- orthorhombic copper germanium selenide in Imm2, [010] axis strained uniaxially by +1.5%: r2SCAN unit cell dimension a 3.987 Å, b-axis lattice constant 11.90 Å, cell parameter along the c axis 5.491 Å, mass per unit volume 5.566 g/cm³, ⟨dNN⟩ 2.392 Å, min. Ge–1NN distance 2.383 Å [measured: Cu2GeSe3 (Imm2): a = 3.96, b = 11.86 Å (diffraction, on the paper's own axes); unstrained Cu2GeSe3 (Imm2): density = 5.57 g/cm³]
- BiNbO4 (bismuth niobate) in C2/c, (010) biaxial strain, ε = +1.5%: HSE06 unit cell dimension a 7.247 Å, b-axis lattice constant 11.09 Å, cell parameter along the c axis 5.159 Å, mass per unit volume 7.617 g/cm³, ⟨dNN⟩ 1.973 Å, min. O–1NN distance 1.869 Å [measured: unstrained BiNbO4 (phase not stated): density = 7.297 g/cm³ (from XRD lattice parameters)]
- LiIn5S4Se4 in P-42m, [110] axis strained uniaxially by +2%: r2SCAN unit cell dimension a 5.760 Å, cell parameter along the c axis 11.46 Å, mass per unit volume 4.480 g/cm³, ⟨dNN⟩ 2.503 Å, min. Li–1NN distance 2.441 Å, maximum distance from Li to its first-shell neighbors 2.445 Å
- CaCuO2 in Cmmm, (010) biaxial strain, ε = -3%: r2SCAN unit cell dimension a 5.230 Å, b-axis lattice constant 11.13 Å, cell parameter along the c axis 3.055 Å, mass per unit volume 5.064 g/cm³, ⟨dNN⟩ 2.038 Å, min. O–1NN distance 1.916 Å
- Cu2HPS4 in P1: PBEsol unit cell dimension a 4.974 Å, b-axis lattice constant 5.077 Å, cell parameter along the c axis 6.202 Å, mass per unit volume 3.685 g/cm³, ⟨dNN⟩ 1.936 Å
- La4IrRh3Au2 in Cm, [100] axis strained uniaxially by +0.75%: r2SCAN unit cell dimension a 8.067 Å, b-axis lattice constant 7.859 Å, cell parameter along the c axis 7.619 Å, mass per unit volume 10.35 g/cm³, ⟨dNN⟩ 2.787 Å, min. La–1NN distance 2.886 Å
- C14H14N4O6 in P-1, [100] axis strained uniaxially by +3%: r²SCAN+D3(BJ) (remark: doubtful: two programs disagree under rVV10) unit cell dimension a 3.747 Å [measured: C14H14N4O6 (P-1): a = 3.671, b = 7.603, c = 12.478 Å (single crystal, 100 K, single-crystal X-ray diffraction, on the paper's own axes)]
- NaYIn2I6 in R3: PBEsol unit cell dimension a 8.279 Å, cell parameter along the c axis 20.70 Å, mass per unit volume 4.472 g/cm³, ⟨dNN⟩ 3.090 Å
- beta-germanium nitride in P63/m: HSE06 unit cell dimension a 8.026 Å, cell parameter along the c axis 3.074 Å, mass per unit volume 5.304 g/cm³, ⟨dNN⟩ 1.830 Å, min. Ge–1NN distance 1.828 Å, maximum distance from Ge to its first-shell neighbors 1.840 Å [measured: a = 8.038, c = 3.074 Å (powder); Ge3N4 (phase not stated): density = 5.24 g/cm³ (298 K)]
- Hf2ZrTiN4 in C2/m, -1% uniaxial strain along [100]: r2SCAN unit cell dimension a 10.38 Å, b-axis lattice constant 3.181 Å, cell parameter along the c axis 5.500 Å, mass per unit volume 10.24 g/cm³, ⟨dNN⟩ 2.202 Å, min. Zr–1NN distance 2.266 Å
- Hf2Ti2IrCu in P4/mmm, (001) biaxial strain, ε = -3.6%: r2SCAN unit cell dimension a 2.981 Å, cell parameter along the c axis 11.08 Å, mass per unit volume 11.95 g/cm³, ⟨dNN⟩ 2.746 Å, min. Ir–1NN distance 2.675 Å, maximum distance from Ir to its first-shell neighbors 2.675 Å
- ordered PdSe0.875S0.125 in P1, under 3 GPa pressure: r2SCAN unit cell dimension a 6.663 Å, b-axis lattice constant 6.710 Å, cell parameter along the c axis 6.868 Å, mass per unit volume 7.767 g/cm³, ⟨dNN⟩ 2.401 Å, min. Pd–1NN distance 2.328 Å
- BaAg2 in P6/mmm: r2SCAN unit cell dimension a 4.868 Å, cell parameter along the c axis 4.336 Å, mass per unit volume 6.587 g/cm³, ⟨dNN⟩ 3.057 Å
- Ga4PAsSb2 in Amm2, under 0.5 GPa pressure: HSE06 unit cell dimension a 4.122 Å, b-axis lattice constant 8.246 Å, cell parameter along the c axis 11.70 Å, mass per unit volume 5.247 g/cm³, ⟨dNN⟩ 2.478 Å, min. Ga–1NN distance 2.419 Å
- Sc2AgZn in Pmma, +1% biaxial strain in the (001) plane: r2SCAN unit cell dimension a 4.831 Å, b-axis lattice constant 3.392 Å, cell parameter along the c axis 9.526 Å, mass per unit volume 5.599 g/cm³, ⟨dNN⟩ 2.897 Å, min. Zn–1NN distance 2.863 Å
- Y3In4Al2 in C2/m: r2SCAN unit cell dimension a 10.99 Å, b-axis lattice constant 4.776 Å, cell parameter along the c axis 8.994 Å, mass per unit volume 6.079 g/cm³, ⟨dNN⟩ 2.882 Å, β (conventional cell) 115.5 degrees